ordered NaBr0.2I0.8 (I4/mmm, no. 139) by PET-MAD-S 1.6 (machine-learned potential) => ΔH_f -1.66 eV per atom
Zn2Hg2SeTe3 (P3m1, no. 156) by DFT-PBEsol => ΔH_f -0.27 eV per atom
Pb6GeSn5 (P3m1, no. 156) by PET-MAD-S 1.6 (machine-learned potential) => ΔH_f 0.16 eV per atom
YLiSSe (Cmm2) by r2SCAN+SOC => ΔH_f -2.02 eV per atom
LaYSbO2 (I4mm) by DFT-HSE06 (remark: doubtful: it includes the strain energy of another functional's geometry) => ΔH_f -2.83 eV per atom
YCuOTe (P4/nmm, no. 129) by SevenNet-0 (machine-learned potential) => ΔH_f -1.87 eV per atom
MgSc2HfO6 (R-3) by optB86b-vdW (remark: doubtful: it includes the strain energy of another functional's geometry) => ΔH_f -3.53 eV per atom
NaAuSrSe2 (P2/c, no. 13) by AM05 (remark: doubtful: it includes the strain energy of another functional's geometry) => ΔH_f -1.14 eV per atom
NbAuAg (Cmme, no. 67) by DFT-PBEsol => ΔH_f -0.11 eV per atom
MgPd2O3 (Immm, no. 71) by RPA@r2SCAN (remark: doubtful: it includes the strain energy of another functional's geometry) => ΔH_f -1.00 eV per atom
Sr2CdO3 (Immm, no. 71) by DFT-r2SCAN => ΔH_f -2.29 eV per atom
Ti5NbCN5 (P3m1, no. 156) by DFT-PBEsol => ΔH_f -1.65 eV per atom
YMo2Al4 (I4/mmm, no. 139) by DFT-HSE06 (remark: doubtful: it includes the strain energy of another functional's geometry) => ΔH_f -0.44 eV per atom
Nb2VMn3Al6 (Imm2, no. 44) by LAK (remark: doubtful: it includes the strain energy of another functional's geometry) => ΔH_f -0.07 eV per atom
K2Cu2SeS (C2/m, no. 12) by PET-MAD-S 1.6 (machine-learned potential) => ΔH_f -0.85 eV per atom
CuIn4AlTe8 (P-42m, no. 111) by DFT-r2SCAN => ΔH_f -0.45 eV per atom
L21 FeCo2Ge by DFT-HSE06 => ΔH_f -0.37 eV per atom [lab value: formation enthalpy -46.39 kJ/mol (powder, 298 K, high-temperature direct synthesis calorimetry)]
ordered Mg0.25Hg0.75Te (P-4m2, no. 115) by revTPSS => ΔH_f -0.29 eV per atom
In2Ga4As3Sb3 (P3m1, no. 156) by DFT (LDA) => ΔH_f -0.17 eV per atom
ZrPdGa (P-6m2, no. 187) by DFT-PBEsol => ΔH_f -0.77 eV per atom
In5SnBiSb2Te (P1) by optB86b-vdW (remark: doubtful: it includes the strain energy of another functional's geometry) => ΔH_f -0.04 eV per atom
CaPtSi2 (P63/mmc, no. 194) by AM05 => ΔH_f -0.78 eV per atom
NiAuSn (I4/mmm) by DFT-PBEsol => ΔH_f -0.15 eV per atom
Cd6Se3STe2 (C2, no. 5) by SevenNet-l3i5+D3(BJ) (machine-learned potential) => ΔH_f -0.50 eV per atom